Calculated properties

Measurements on unstrained ZrC (Fm-3m) find a volume of 12.98 Å³/atom (298 K, diffraction). DFT (PBE) predicts that B1 ZrC (+1.5% [001] uniaxial strain) has an atomic volume of 13.2 Å³ per atom.
Measurements on LaFeO3 (Pnma) find a volume of 12.11 Å³/atom (diffraction). DFT (PBEsol) gives LaFeO3 (space group R-3c, #167) (relaxed from R-3c) an atomic volume of 11.2 Å³ per atom.
DFT (PBE) predicts that ordered Ga0.5Al0.5P (space group Cm, #8) (under biaxial strain of +1% in the (010) plane) has an atomic volume of 21.2 Å³ per atom.
In the lab, CaRuO3 (Pnma) shows a volume of 11.29 Å³/atom (diffraction). SevenNet-l3i5 (machine-learned potential) gives CaRuO3 (space group I4/mcm, #140) an atomic volume of 11.8 Å³ per atom.
DFT (PBE) gives cubic perovskite KSnI3 (space group Pm-3m) (at 1.5 GPa) an atomic volume of 45.4 Å³ per atom.
Measurements on unstrained Ni4B3 (C2/c) find a volume of 8.52 Å³/atom (diffraction). PET-OMAD-S (machine-learned potential) gives monoclinic Ni4B3 (under biaxial strain of +3% in the (100) plane) an atomic volume of 8.6 Å³ per atom.
DFT (PBEsol) predicts that VTiTaC3 (space group I4mm, #107) (under biaxial strain of +1.6% in the (001) plane) has an atomic volume of 10.2 Å³ per atom.
In experiments on Ba2BiSbO6 (Fm-3m), the volume is 15.79 Å³/atom (diffraction). DFT (PBE) gives cubic Ba2BiSbO6 an atomic volume of 16.3 Å³ per atom.